Computed values

[PBEsol] KLaNb2O6 [P4/mmm, #123], sheared by +5.4% between the [001] and [100] axes: DOS near EF (about ±0.2 eV) = 0.287 states/eV per atom
[GFN1-xTB (tight binding)] W3MoS4Se4 [Cm], -0.8% biaxial strain in the (100) plane: harmonic average of the effective mass of holes over crystal directions = 0.831 mₑ, E(ε) − E(0) = 1.537 meV per atom, average in-plane stress (tensile positive) = -1.721 GPa
[r²SCAN] rock-salt HfN (remark: without LO-TO splitting): ω_max(Γ) = 501 cm-1
[PET-MAD-S 1.6 (machine-learned potential)] ScTaP2 [P-3m1, #164], biaxial ε∥ = +2%, (0001) plane: V/N = 17.9 Å³/atom
[PET-MAD-S 1.6 (machine-learned potential)] ordered Zn3Sb1.5As0.5 [R-3m, #166]: elastic stiffness c44 = 15.43 GPa, Poisson's ratio (Voigt–Reuss–Hill average) = 0.374, longitudinal wave speed cL in a polycrystal = 3.604 km/s, transverse acoustic velocity vT in polycrystalline form = 1.617 km/s, ΘD (elastic) = 189.7 K
[PBE] ordered In1.5Al0.5O3 [R3, #146]: density = 6.524 g/cm³, mean nearest-neighbour (NN) spacing = 2.015 angstrom, a-axis length = 5.381 angstrom, lattice parameter c = 14.23 angstrom, average Al-site bond length (6 nearest neighbors) = 1.970 angstrom
[PBE] Hf2ZrSiO8 [P-4m2]: density = 7.691 g/cm³, mean nearest-neighbour (NN) spacing = 1.986 angstrom, a-axis length = 3.492 angstrom, lattice parameter c = 10.70 angstrom, average Si-site bond length (4 nearest neighbors) = 1.915 angstrom
[SevenNet-l3i5+D3(BJ) (machine-learned potential)] Mg2PCl [R3m, #160] (remark: without LO-TO splitting): ω_max(Γ) = 461 cm-1
[rVV10] ordered W0.5Mo0.5Te2 [P-6m2, #187]: lowest Γ-point phonon frequency excluding acoustic modes (imaginary reported as negative) = 21.95 cm-1
[r²SCAN] La2FeScO6 [P4/mmm, #123], at a pressure of 10 GPa: magnetic moment per atom = 0.27 μB per atom
[r²SCAN] CoCO3 [R-3c]: max. atomic spin moment ms = 2.710 μ_B
[PBEsol] Fe2CoMnB4 [Pm, #6]: V/N = 7.8 Å³/atom
[PBEsol] AuZn [R-3m]: V/N = 15.6 Å³/atom; vs experimental value: AuZn (Pm-3m): volume 16.23 Å³/atom (diffraction)
[vdW-DF-C09] Mg2ZnO3 [Pmmm, #47], at a pressure of 4.5 GPa: V/N = 9.4 Å³/atom
[CHGNet 0.3.0 (machine-learned potential)] Li2TaNbO6 [R-3]: lowest Γ-point phonon frequency excluding acoustic modes (imaginary reported as negative) = -46.73 cm-1
[PBEsol] CaPbZr2O6 [P4mm, #99]: V/N = 14.2 Å³/atom
[WC+U] hexagonal Gd2O3 [P-3m1], +2% biaxial strain in the (0001) plane, other dimensions held: max. atomic spin moment ms = 6.997 μ_B
[PBE] Ag2Ta2P3Cl3 [Amm2]: DOS near EF (about ±0.2 eV) = 0.493 states/eV per atom
[MACE-MPA-0 (machine-learned potential)] trigonal BaSi2 [P-3m1], +1.5% shear strain between [11-20] and [0001] (remark: without LO-TO splitting): ω_max(Γ) = 349 cm-1; vs experimental value: BaSi2 (orthorhombic, Pnma): highest zone-centre phonon 486 cm⁻¹ (film, Raman microscopy)
[MACE-MPA-0 (machine-learned potential)] MoAg [Cmmm, #65], biaxial ε∥ = -2%, (100) plane (remark: without LO-TO splitting): ω_max(Γ) = 182 cm-1
[PBEsol] PtCo2NiB2 [Cm], on the lattice of MnCo2NiB2: magnetic moment per atom = 0.06 μB per atom
[PBE] CaV2O6 [C2/m, #12], at a pressure of 6 GPa: harmonic average of the effective mass of holes over crystal directions = 1.985 mₑ
[rev-vdW-DF2] ordered GeSe0.75Te0.25 [P4mm, #99]: harmonic average of the effective mass of holes over crystal directions = 0.101 mₑ
[HSE06] CsBe2BO3F2 [R32, #155]: computed energy gap = 7.66 eV; vs experimental value: optical gap 8.23 eV (UV absorption edge)
[PBE] ZrSi3C2Ge2 [P3m1]: V/N = 15.1 Å³/atom
[MACE-MPA-0 (machine-learned potential)] Ca2RuNbO6 [I4/m, #87]: formation energy from the elements = -2.50 eV atom⁻¹
[GFN1-xTB (tight binding)] Ti4HfCN4 [R3m], -2.25% biaxial strain in the (0001) plane: V/N = 9.3 Å³/atom
[LDA] ordered Ta1.5Nb0.5O5 [Pm, #6]: formation energy from the elements = -3.09 eV atom⁻¹
[r²SCAN] ordered GaSe0.5S0.5 [P63mc, #186], biaxial ε∥ = +1.5%, (0001) plane: effective mass of electrons = 0.17 mₑ
[LDA] W2Mo2S3Se5 [P3m1, #156], at a pressure of 4 GPa: computed minimum direct band gap = 1.429 eV
[PBEsol] Fe2TeO6 [P42/mnm], no spin: computed energy gap = 0.00 eV
[RPBE] ordered Cd0.5Hg0.5S [R3m, #160]: computed minimum direct band gap = 0.202 eV